DFT results

Q: What does PET-OMAD-S (machine-learned potential) give for orthorhombic B₅PAsSb₃ (Imm2, No. 44) (P = 1 GPa)?
A: The atomic volume is 15.4 Å³/atom.

Task: estimate the DFT (PBEsol) result for orthorhombic Sc₂S₂Se (Immm, No. 71).
Answer: hole effective mass (harmonic mean over directions) 0.307 m₀, arithmetic mean of the Voigt and Reuss shear moduli 36.20 GPa, VRH Young's modulus 90.01 GPa, Voigt-Reuss-Hill Poisson ratio ν_VRH 0.243 and longitudinal wave speed cL in a polycrystal 5.509 km s⁻¹

Task: estimate the SevenNet-l3i5 (machine-learned potential) result for trigonal SnGeSiO₆ (P312, No. 149).
Answer: stiffness matrix element C44 122.7 GPa, Voigt-Reuss-Hill Poisson ratio ν_VRH 0.237, longitudinal wave speed cL in a polycrystal 7.753 km s⁻¹, S-wave velocity of the polycrystalline material 4.551 km s⁻¹ and Debye temperature (elastic) 698.0 K

Q: What does DFT (PBEsol) give for Zr4Ta4Si3Ge (I4mm)?
A: The atomic volume is 17.9 Å³/atom.

Task: estimate the GW (G0W0@r2SCAN) result for orthorhombic Ag₂SbOF₅ (Imm2, No. 44).
Answer: calculated lowest direct bandgap 4.512 eV

Q: What does DFT (r2SCAN) give for Sn2SiGe2 (Cm)?
A: The density of states N(E) averaged over approximately EF ± 0.2 eV is 0.026 states/eV per atom, the arithmetic mean of the Voigt and Reuss shear moduli is 40.09 GPa, the VRH Young's modulus is 98.20 GPa, the Voigt-Reuss-Hill Poisson ratio ν_VRH is 0.225, the estimated Vickers hardness (empirical correlation) is 6.053 GPa and the longitudinal wave speed cL in a polycrystal is 4.706 km s⁻¹.

Q: What does DFT (r2SCAN) give for Al5P4As (Imm2) (at 8 GPa)?
A: The maximum first-shell bond length around aluminum is 2.383 Å and the relative change in volume ΔV/V0 is -7.469 %.

Task: estimate the SOGGA result for Ti4Zr4Bi3Sb (Amm2).
Answer: atomic volume 21.0 Å³/atom

Q: What does WC give for CaSrSTe (R3m)?
A: The hole effective mass (harmonic mean over directions) is 0.403 m₀.

Q: What does optB88-vdW give for tetragonal Ba₂CaSbBr₂Cl (P4/mmm, No. 123)?
A: The atomic volume is 39.5 Å³/atom.

Task: estimate the DFT (PBEsol) result for L10 MnPd (-2.25% [110] uniaxial strain).
Answer: atomic volume 14.1 Å³/atom
Experiment gives unstrained MnPd (P4/mmm) a volume of 14.84 Å³/atom (diffraction).

Q: What does DFT (PBEsol) give for monoclinic Li₂In₂S₃Se (C2, No. 5)?
A: The bulk elastic modulus is 38 GPa.

Q: What does DFT (PBEsol) give for monoclinic KAgCdS₂ (P2/c, No. 13)?
A: The bulk elastic modulus is 21 GPa.

Task: estimate the DFT (r2SCAN) result for tetragonal MgGa₂Se₄ (P4̄2m, No. 111).
Answer: calculated energy gap 1.74 eV
In the lab, MgGa2Se4 (defect chalcopyrite-like, tetragonal, I-4) shows a band gap of 2.96 eV (powder, 300 K, UV-Vis-NIR diffuse reflectance).

Task: estimate the SCAN result for BaPdGe3 (I4mm) (at 2 GPa).
Answer: atomic volume 21.0 Å³/atom

Task: estimate the PET-MAD-S 1.6 (machine-learned potential) result for hexagonal TiAlB₄ (P6/mmm, No. 191) (superlattice with a 1 + 1 repeat).
Answer: stiffness matrix element C44 43.00 GPa, Voigt-Reuss-Hill Poisson ratio ν_VRH 0.263, longitudinal wave speed cL in a polycrystal 9.416 km s⁻¹, S-wave velocity of the polycrystalline material 5.341 km s⁻¹ and Debye temperature (elastic) 870.4 K

Q: What does AM05 give for monoclinic Al₂Rh (C2/m, No. 12)?
A: The density of states N(E) averaged over approximately EF ± 0.2 eV is 0.445 states/eV per atom.

Q: What does TM give for tetragonal CdPt₅P (P4/mmm, No. 123)?
A: The formation enthalpy is -0.36 eV/atom.

Q: What does hybrid DFT (HSE06) give for trigonal InGa₃P₃Sb (P3m1, No. 156) (P = 1 GPa)?
A: The calculated energy gap is 0.37 eV.

Q: What does GFN1-xTB (tight binding) give for orthorhombic Ga₅PAs₃Sb (Imm2, No. 44)?
A: The Debye temperature (elastic) is 271.6 K.

Q: What does hybrid DFT (HSE06) give for tetragonal MnInGaTe₄ (I4̄, No. 82) (remark: not the ground state)?
A: The calculated energy gap is 1.63 eV.

Q: What does DFT (PBEsol) give for tetragonal Ti₃NbPdPt (I4/mmm, No. 139) (remark: doubtful: the cell and its end members may not have kept one structure)?
A: The mixing energy relative to Ti₃NbPd₂ and Ti₃NbPt₂ in the P4/mmm structure is -15.00 meV per atom.

Task: estimate the PET-MAD-S 1.6 (machine-learned potential) result for tetragonal Ca₂HgNSb (P4/mmm, No. 123).
Answer: min. optical phonon freq. at Γ (imag. as negative) 37.76 1/cm

Q: What does DFT (r2SCAN) give for tetragonal Ag₈Al (I4/mmm, No. 139) ((110)-plane biaxial strain: -3%)?
A: The atomic volume is 16.7 Å³/atom.

Q: What does DFT (r2SCAN) give for hexagonal GaAl₂As₃ (P6₃mc, No. 186)?
A: The mass per unit volume is 4.220 g/cc, the average nearest-neighbor distance is 2.455 Å, the lattice parameter a is 4.002 Å, the unit-cell edge length c is 19.77 Å and the ⟨d⟩ from the As site to its 4 NNs is 2.458 Å.

Task: estimate the DFT (PBEsol) result for rhombohedral B₇NP₆ (R3, No. 146).
Answer: electron band mass 0.32 m₀

Q: What does TM give for orthorhombic In₄NP₂As (Pmm2, No. 25)?
A: The atomic volume is 23.1 Å³/atom.

Task: estimate the DD-r2SCANH result for CdAg2I4 (I-42m).
Answer: calculated lowest direct bandgap 3.640 eV

Q: What does DFT (PBEsol) give for ε-Fe (remark: without LO-TO splitting)?
A: The top zone-centre optical mode is 341 1/cm.

Q: What does hybrid DFT (HSE06) give for FeRuRhGe (F-43m)?
A: The stiffness matrix element C44 is 111.9 GPa, the highest spin moment of any atom is 3.616 μB, the Voigt-Reuss-Hill Poisson ratio ν_VRH is 0.343, the longitudinal wave speed cL in a polycrystal is 5.821 km s⁻¹, the S-wave velocity of the polycrystalline material is 2.848 km s⁻¹ and the Debye temperature (elastic) is 401.3 K.

Q: What does hybrid DFT (HSE06) give for Sr2STe (R-3m) (on the lattice of Ba2STe)?
A: The calculated energy gap is 2.78 eV.

Task: estimate the DD-PBE0 result for triclinic In₂LuAlSe₂S₄ (P1, No. 1).
Answer: calculated energy gap 1.89 eV